Cs3Cu2I5 (Pnma): theory against experiment

Volume
- calculated, MS2: 43.3 Å³/atom
- calculated, optB88-vdW: 41.86 Å³/atom
- calculated, revPBE+D3: 42.32 Å³/atom
- calculated, rVV10: 41.84 Å³/atom
- calculated, optB86b-vdW: 41.29 Å³/atom
- calculated, PBE+D3: 41.68 Å³/atom
- calculated, B3LYP: 49.39 Å³/atom
- calculated, DFT (r2SCAN): 43.64 Å³/atom
- calculated, r2SCAN+D3: 41.94 Å³/atom
- calculated, hybrid DFT (HSE06): 45.19 Å³/atom
- calculated, PBE0: 45.02 Å³/atom
- calculated, DFT (PBE): 45.8 Å³/atom
- calculated, r2SCAN-L: 43.16 Å³/atom
- calculated, DFT (PBEsol): 40.93 Å³/atom
- measured: 42.57 Å³/atom (diffraction)
- measured: 42.61 Å³/atom (diffraction)

Band gap
- calculated, DFT (PBE): 2.33 eV
- calculated, HSEsol: 3.76 eV
- calculated, r2SCAN+D3: 2.98 eV
- calculated, MS2: 2.77 eV
- calculated, PBE0: 4.42 eV
- calculated, r2SCAN+rVV10: 2.95 eV
- calculated, hybrid DFT (HSE06): 3.85 eV
- calculated, DFT (r2SCAN): 2.88 eV
- calculated, r2SCAN0, on the r2SCAN+rVV10 structure: 4.87 eV
- calculated, LAK: 2.78 eV
- calculated, TASK, on the r2SCAN+rVV10 structure: 4.03 eV
- calculated, HSE06, corrected for spin-orbit coupling: 3.55 eV
- calculated, PBE+D3: 2.52 eV
- calculated, revPBE+D3: 2.63 eV
- measured: 3.8 eV (single crystal)
- measured: 4.25 eV (optical gap, as the lowest-energy peak, at 10 K, by photoluminescence excitation spectroscopy, on a single crystal)
- measured: 4.1 eV (optical gap, 300 K, lowest peak of the photoluminescence excitation spectrum)